Task: estimate the DFT (PBEsol) result for Hf2TiVO8 [Pm] (+2.25% biaxial strain in the (010) plane).
Answer: maximum local spin moment 0.927 μ_B and average of the two in-plane principal stresses (tension taken as positive) 4.742 GPa

Task: estimate the DFT (r2SCAN) result for monoclinic Hf2Ti5IrSi8 [No. 6] ((010) biaxial strain, ε = +1.2%).
Answer: DOS within ~0.4 eV of E_F 0.455 states/eV per atom, total energy per atom referenced to zero strain 3.566 meV per atom and average of the two in-plane principal stresses (tension taken as positive) 3.110 GPa

Task: estimate the DFT (LDA) result for spinel CdCr2S4 [Fd-3m] (spins alternating (001) planes).
Answer: average volume per atom 18.0 Å³ per atom
In experiments on CdCr2S4 (Fd-3m), the volume is 19.05 Å³/atom (diffraction).

Task: estimate the MACE-MPA-0 (machine-learned potential) result for TiSn3S4Te4 [C2/m].
Answer: average volume per atom 28.5 Å³ per atom

Task: estimate the rVV10 result for hexagonal WMoS2Te2 [No. 187].
Answer: average volume per atom 22.3 Å³ per atom

Task: estimate the DFT (PBE) result for 2H-CuScO2 [No. 194] ((0001) biaxial strain, ε = -2%).
Answer: total energy per atom referenced to zero strain 7.910 meV per atom and average of the two in-plane principal stresses (tension taken as positive) -4.702 GPa

Task: estimate the MACE-MPA-0 (machine-learned potential) result for rhombohedral Y2AlGaO6 [No. 146].
Answer: shear modulus (VRH average) 77.12 GPa, aggregate Young's modulus Y (VRH) 190.7 GPa, elastic stiffness c11 318.1 GPa, elastic stiffness c12 147.4 GPa, elastic stiffness c13 60.55 GPa and elastic stiffness c33 109.8 GPa

Task: estimate the DFT (r2SCAN) result for t-ZrO2.
Answer: elastic stiffness c33 310.2 GPa, elastic stiffness c44 30.88 GPa, Poisson's ratio from the Hill-averaged bulk and shear moduli 0.329, longitudinal sound speed in the polycrystalline material 6.966 km/s, isotropic aggregate V_S 3.517 km/s and Debye temperature Θ_D from the average sound velocity 523.2 K
In the lab, ZrO2 (P42/nmc) shows a Poisson's ratio of 0.31 (tetragonal, TZP ceramic). In the lab, ZrO2 (phase not stated) shows a longitudinal speed of sound of 7020 m/s (ceramic, sample density 5.70 g/cm3) and a transverse speed of sound of 3660 m/s (ceramic, sample density 5.70 g/cm3).